Simulation summary

* Ta3VIr2 (Fmm2): PET-OMat-S (machine-learned potential) shear modulus (Hill average) 54.14 GPa, Young's modulus (Hill average) 150.3 GPa, Poisson's ratio (Hill average) 0.388, longitudinal speed of sound in a polycrystal 4.312 km/s, transverse speed of sound in a polycrystal 1.845 km/s, elastic Debye temperature 241.3 K
* BaPbIrGe2 (barium lead iridium germanide) (I4mm, no. 107): SevenNet-l3i5 (machine-learned potential) shear modulus (Hill average) 20.92 GPa, Young's modulus (Hill average) 57.06 GPa, elastic constant C11 112.5 GPa, elastic constant C12 56.98 GPa, elastic constant C13 50.25 GPa, elastic constant C33 92.68 GPa
* COS (R3m, no. 160): MACE-MPA-0+D3(BJ) (machine-learned potential) shear modulus (Hill average) 2.93 GPa, Young's modulus (Hill average) 7.84 GPa, elastic constant C11 11.21 GPa, elastic constant C12 6.55 GPa, elastic constant C13 2.28 GPa, elastic constant C33 29.86 GPa
* TiGaBr6 (titanium gallium bromide) (R-3, no. 148): SevenNet-0 (machine-learned potential) shear modulus (Hill average) 12.31 GPa, Young's modulus (Hill average) 29.16 GPa, elastic constant C11 26.62 GPa, elastic constant C12 3.01 GPa, elastic constant C13 10.50 GPa, elastic constant C33 46.67 GPa
* ordered PbAs0.5P0.5 (Amm2, no. 38): PET-MAD-S 1.6 (machine-learned potential) shear modulus (Hill average) 23.04 GPa, Young's modulus (Hill average) 59.10 GPa, Poisson's ratio (Hill average) 0.283, longitudinal speed of sound in a polycrystal 3.047 km/s, transverse speed of sound in a polycrystal 1.677 km/s, elastic Debye temperature 187.0 K
* PbSn2ZnTe4 (lead tin zinc telluride) (P2/m, no. 10): PET-OMat-S (machine-learned potential) shear modulus (Hill average) 16.50 GPa, Young's modulus (Hill average) 43.38 GPa, Poisson's ratio (Hill average) 0.315, longitudinal speed of sound in a polycrystal 3.005 km/s, transverse speed of sound in a polycrystal 1.562 km/s, elastic Debye temperature 165.1 K
* W4N3 (tungsten nitride) (Cmmm, no. 65): PET-MAD-S 1.6 (machine-learned potential) shear modulus (Hill average) 109.8 GPa, Young's modulus (Hill average) 296.1 GPa, Poisson's ratio (Hill average) 0.349, longitudinal speed of sound in a polycrystal 5.312 km/s, transverse speed of sound in a polycrystal 2.558 km/s, elastic Debye temperature 385.1 K
* RuH3 (ruthenium hydride) (Pm-3m, no. 221), in the FeH3 lattice: MACE-MPA-0 (machine-learned potential) shear modulus (Hill average) 189.1 GPa, Young's modulus (Hill average) 506.8 GPa, elastic constant C11 1063 GPa, elastic constant C12 260.9 GPa, elastic constant C44 108.2 GPa, Poisson's ratio (Hill average) 0.340
* Cu-Sn-Bi compound Cu2SnBi (P3m1, no. 156): PET-OMat-S (machine-learned potential) shear modulus (Hill average) 23.87 GPa, Young's modulus (Hill average) 64.16 GPa, highest zone-centre vibration of the computed cell 217.3 cm⁻¹, energy relative to the P-3m1 order with 50% unlike pairs -1.161 meV/atom, Poisson's ratio (Hill average) 0.344, longitudinal speed of sound in a polycrystal 3.307 km/s
* ordered Hg0.5Mg0.5S (R3m, no. 160): PET-OMAD-S (machine-learned potential) shear modulus (Hill average) 15.29 GPa, Young's modulus (Hill average) 42.09 GPa, elastic constant C11 83.99 GPa, elastic constant C12 48.50 GPa, elastic constant C13 41.17 GPa, elastic constant C33 82.93 GPa
* Co-Pd-Ni compound Co2Pd3Ni4 (C2/m, no. 12): EAM (force field) shear modulus (Hill average) 50.99 GPa, Young's modulus (Hill average) 138.1 GPa, Poisson's ratio (Hill average) 0.354, longitudinal speed of sound in a polycrystal 4.769 km/s, transverse speed of sound in a polycrystal 2.266 km/s, elastic Debye temperature 327.1 K
* Pd3IrTe6 (palladium iridium telluride) (Cm, no. 8): MACE-MPA-0 (machine-learned potential) shear modulus (Hill average) 14.67 GPa, Young's modulus (Hill average) 39.40 GPa, Poisson's ratio (Hill average) 0.343, longitudinal speed of sound in a polycrystal 2.681 km/s, transverse speed of sound in a polycrystal 1.311 km/s, elastic Debye temperature 150.3 K
* Y-Ga compound YGa2 (I41/amd, no. 141): PET-OMat-S (machine-learned potential) shear modulus (Hill average) 46.54 GPa, Young's modulus (Hill average) 114.7 GPa, elastic constant C11 110.3 GPa, elastic constant C12 51.91 GPa, elastic constant C13 39.46 GPa, elastic constant C33 165.8 GPa
* HgCd5SSe5 (P3m1, no. 156): DFT (PBEsol) shear modulus (Hill average) 14.90 GPa, Young's modulus (Hill average) 40.87 GPa, elastic constant C11 74.01 GPa, elastic constant C12 45.53 GPa, elastic constant C13 38.56 GPa
* TiMg2SiN4 (Pmc21, no. 26): SevenNet-l3i5 (machine-learned potential) shear modulus (Hill average) 68.20 GPa, Young's modulus (Hill average) 176.6 GPa, highest zone-centre vibration of the computed cell 840.6 cm⁻¹, energy relative to the Pmn21 order -3.476 meV/atom, Poisson's ratio (Hill average) 0.295, longitudinal speed of sound in a polycrystal 8.546 km/s
* Pt3SiGe4 (Pm, no. 6): PET-OMat-S (machine-learned potential) shear modulus (Hill average) 30.89 GPa, Young's modulus (Hill average) 84.60 GPa, Poisson's ratio (Hill average) 0.369, longitudinal speed of sound in a polycrystal 3.814 km/s, transverse speed of sound in a polycrystal 1.735 km/s, elastic Debye temperature 221.0 K
* Hg3SbI3 (Pm): PET-OMAD-S (machine-learned potential) shear modulus (Hill average) 6.23 GPa, Young's modulus (Hill average) 16.37 GPa, Poisson's ratio (Hill average) 0.314, longitudinal speed of sound in a polycrystal 1.868 km/s, transverse speed of sound in a polycrystal 0.972 km/s, elastic Debye temperature 94.89 K
* ordered Hg0.5Zn0.5Se0.5Te0.5 (P1, no. 1), P1 site ordering, fraction of unlike pairs = 58%: MACE-MPA-0+D3(BJ) (machine-learned potential) shear modulus (Hill average) 15.41 GPa, Young's modulus (Hill average) 41.79 GPa, highest zone-centre vibration of the computed cell 205.4 cm⁻¹, energy relative to the Cc order 8.687 meV/atom, Poisson's ratio (Hill average) 0.356, longitudinal speed of sound in a polycrystal 3.173 km/s
* In4Se3 (indium selenide) (R-3m, no. 166): PET-OMAD-S (machine-learned potential) shear modulus (Hill average) 17.16 GPa, Young's modulus (Hill average) 46.16 GPa, elastic constant C11 70.70 GPa, elastic constant C12 34.64 GPa, elastic constant C13 42.40 GPa, elastic constant C33 65.80 GPa [experimental value: In4Se3 (Pnnm): Young's modulus = 47 GPa (ultrasonic pulse-echo)]
* AuRhS2 (gold rhodium sulfide) (P2/c, no. 13), in the AuCoS2 lattice: r2SCAN meta-GGA shear modulus (Hill average) 36.43 GPa, Young's modulus (Hill average) 102.4 GPa, Poisson's ratio (Hill average) 0.405, longitudinal speed of sound in a polycrystal 5.004 km/s, transverse speed of sound in a polycrystal 2.001 km/s, elastic Debye temperature 264.5 K
* Li-Tm-Ni-Sn compound LiTmNiSn (F-43m, no. 216): PET-OMat-S (machine-learned potential) shear modulus (Hill average) 58.79 GPa, Young's modulus (Hill average) 143.4 GPa, elastic constant C11 151.6 GPa, elastic constant C12 52.26 GPa, elastic constant C44 65.78 GPa, Poisson's ratio (Hill average) 0.220
* NaRuS3 (sodium ruthenium sulfide) (R-3, no. 148): MACE-MPA-0 (machine-learned potential) shear modulus (Hill average) 6.21 GPa, Young's modulus (Hill average) 17.26 GPa, elastic constant C11 54.69 GPa, elastic constant C12 30.92 GPa, elastic constant C13 15.94 GPa, elastic constant C33 26.61 GPa
* MgCo2Ge (magnesium cobalt germanide) (P4/mmm, no. 123): MACE-MPA-0 (machine-learned potential) shear modulus (Hill average) 73.52 GPa, Young's modulus (Hill average) 188.1 GPa, elastic constant C11 252.9 GPa, elastic constant C12 82.13 GPa, elastic constant C13 108.0 GPa, elastic constant C33 182.9 GPa
* Y6FeAs2 (P-62m): MACE-MPA-0 (machine-learned potential) shear modulus (Hill average) 34.35 GPa, Young's modulus (Hill average) 88.99 GPa, elastic constant C11 119.5 GPa, elastic constant C12 58.93 GPa, elastic constant C13 49.54 GPa, elastic constant C33 101.3 GPa